[DFT (r2SCAN)] spinel CuGa2O4 [Fd-3m]: minimum optical phonon frequency ω_min at the Γ point (imaginary modes negative) = -1435 1/cm
[DFT (r2SCAN)] trigonal In4P2AsSb [P3m1], P = 1 GPa: minimum optical phonon frequency ω_min at the Γ point (imaginary modes negative) = 30.73 1/cm
[SevenNet-0+D3(BJ) (machine-learned potential)] tetragonal KRb3Sr4Bi4 [I4mm] (remark: doubtful: it relaxed to a cell whose proportions differ from the given one's by over 8%): minimum optical phonon frequency ω_min at the Γ point (imaginary modes negative) = 33.86 1/cm
[DFT (r2SCAN)] tetragonal Pt2CuGa [P4/mmm]: minimum optical phonon frequency ω_min at the Γ point (imaginary modes negative) = 82.77 1/cm
[DFT-PBEsol] ZrCoBi [F-43m], +2% uniaxial strain along [110]: minimum optical phonon frequency ω_min at the Γ point (imaginary modes negative) = 172.9 1/cm, average κL at 300 K = 16.26 W m-1 K-1, average κL at 300 K (isotopically pure) = 16.56 W m-1 K-1; vs observed: unstrained ZrCoBi (F-43m): thermal conductivity = 16.2 W/(m K) (polycrystal, 98.1% dense, 295 K, less the electrons' part, laser flash)
[DFT-PBEsol] MgZr2Au3 [P4/mmm]: minimum optical phonon frequency ω_min at the Γ point (imaginary modes negative) = 59.26 1/cm
[rev-vdW-DF2] hexagonal GeSiC2 [P-6m2]: minimum optical phonon frequency ω_min at the Γ point (imaginary modes negative) = 46.45 1/cm, average κL at 300 K = 49.97 W m-1 K-1, κph(300 K) perpendicular to the c axis = 73.87 W m-1 K-1, κph ∥ c at 300 K = 2.158 W m-1 K-1, average κL at 300 K (isotopically pure) = 52.55 W m-1 K-1
[PBEsol+D3(BJ)] F [C2/m], at 3 GPa: minimum optical phonon frequency ω_min at the Γ point (imaginary modes negative) = 134.9 1/cm
[GAM] rhombohedral BeMg3TeS3 [R3m]: minimum optical phonon frequency ω_min at the Γ point (imaginary modes negative) = 107.3 1/cm, average electronic part of the relative permittivity = 4.539, long-wavelength index of refraction (isotropic average) = 2.131
[DFT (r2SCAN)] orthorhombic Cs3Au2I [Immm], ε_[001] = -1%, uniaxial: minimum optical phonon frequency ω_min at the Γ point (imaginary modes negative) = 24.98 1/cm
[DFT-PBEsol] monoclinic CdMg3ZnS2Te3 [Cm], -2.4% biaxial (001) strain at constant perpendicular cell length: minimum optical phonon frequency ω_min at the Γ point (imaginary modes negative) = 32.03 1/cm
[rVV10] monoclinic BiPTe2I2 [Pm]: minimum optical phonon frequency ω_min at the Γ point (imaginary modes negative) = 42.68 1/cm
[DFT (r2SCAN)] 4H-ZnS, ε_[11-20] = -2.4%, uniaxial: minimum optical phonon frequency ω_min at the Γ point (imaginary modes negative) = 55.67 1/cm, average κL at 300 K = 31.27 W m-1 K-1, κph(300 K) perpendicular to the c axis = 31.82 W m-1 K-1, κph ∥ c at 300 K = 30.18 W m-1 K-1, average κL at 300 K (isotopically pure) = 34.37 W m-1 K-1; vs observed: unstrained ZnS (phase not stated): thermal conductivity = 0.27 W/(cm K) (300 K, pulse method); unstrained ZnS (sphalerite, F-43m): thermal conductivity = 26.6 W/(m K) (single crystal, 273 K); unstrained ZnS (wurtzite, P63mc): thermal conductivity = 27 W/(m K) (in the basal plane)
[DFT (r2SCAN)] orthorhombic Al3P2As [C222], P = 3 GPa: minimum optical phonon frequency ω_min at the Γ point (imaginary modes negative) = 109.4 1/cm, average κL at 300 K = 49.04 W m-1 K-1, average κL at 300 K (isotopically pure) = 49.04 W m-1 K-1
[DFT-PBEsol] orthorhombic Ca2Co4B4ON [Cmmm], ε_[100] = -1.2%, uniaxial: minimum optical phonon frequency ω_min at the Γ point (imaginary modes negative) = 174.1 1/cm
[DFT-PBEsol] orthorhombic CsK2Br3 [Immm], P = 2 GPa: minimum optical phonon frequency ω_min at the Γ point (imaginary modes negative) = 37.35 1/cm, average electronic part of the relative permittivity = 2.800, long-wavelength index of refraction (isotropic average) = 1.673
[PET-OMAD-S (machine-learned potential)] rhombohedral Cd2Pb2SeTe3 [R3m], keeping the Cd2Hg2SeTe3 lattice: minimum optical phonon frequency ω_min at the Γ point (imaginary modes negative) = -31.76 1/cm
[PET-OMat-S (machine-learned potential)] ZrHfRu [I4mm]: minimum optical phonon frequency ω_min at the Γ point (imaginary modes negative) = 128.5 1/cm
[SevenNet-l3i5 (machine-learned potential)] tetragonal Hf3Nb5Ru4 [I4/mmm], +2% [001] uniaxial strain, lateral dimensions fixed: minimum optical phonon frequency ω_min at the Γ point (imaginary modes negative) = -52.40 1/cm
[DFT (r2SCAN)] monoclinic Rh3CoGa2 [P2/m]: minimum optical phonon frequency ω_min at the Γ point (imaginary modes negative) = 86.70 1/cm
[PET-OMat-S (machine-learned potential)] In3GaP3Sb [R3m]: minimum optical phonon frequency ω_min at the Γ point (imaginary modes negative) = 37.96 1/cm
[r2SCAN+D3(BJ)] monoclinic HfZrS2Te2 [Cm], -1% biaxial strain parallel to (100): minimum optical phonon frequency ω_min at the Γ point (imaginary modes negative) = 64.92 1/cm
[Stillinger-Weber (force field)] tetragonal Cd2ZnSeTe2 [I-4m2], [001], [100] shear strain component = +2.4%: minimum optical phonon frequency ω_min at the Γ point (imaginary modes negative) = 65.25 1/cm
[DFT (r2SCAN)] orthorhombic PtSb2 [Pnnm]: minimum optical phonon frequency ω_min at the Γ point (imaginary modes negative) = 78.18 1/cm